{"formula": "Hf₃Zr₃PtSb₂", "sg": "P6̄2m, No. 189", "case": "(112̄0) in-plane biaxial strain of +1%", "xc": "PET-OMat-S (machine-learned potential)", "volume per atom [Å3/atom]": 22.0}
{"formula": "Ag₂HgGeSe₄", "sg": "Pmn2₁, No. 31", "xc": "DFT (r2SCAN)", "volume per atom [Å3/atom]": 26.6}
{"formula": "beta-acetonitrile (C₂H₃N)", "xc": "vdW-DF3-opt1", "volume per atom [Å3/atom]": 9.1, "experiment": "volume 10.74 Å³/atom (206 K, diffraction)"}
{"formula": "O", "sg": "P4₂/mnm, No. 136", "xc": "SevenNet-0+D3(BJ) (machine-learned potential)", "remark": "doubtful: it relaxed to a cell whose proportions differ from the given one's by over 8%", "volume per atom [Å3/atom]": 19.9}